{"compound": "BaAlBO4", "space_group": "F-43m", "method": "DFT (r2SCAN)", "volume [Å³/atom]": 14.1}
{"compound": "PtTiSe4", "space_group": "P2/m", "method": "HSE06+D3", "volume [Å³/atom]": 20.5}
{"compound": "BaMgI4", "space_group": "Pnma", "method": "r2SCAN+rVV10", "volume [Å³/atom]": 45.0}
{"compound": "Ca2SiB2O7", "space_group": "P-421m", "method": "hybrid DFT (HSE06)", "volume [Å³/atom]": 10.1, "lab value": "volume 10.19 Å³/atom (diffraction)"}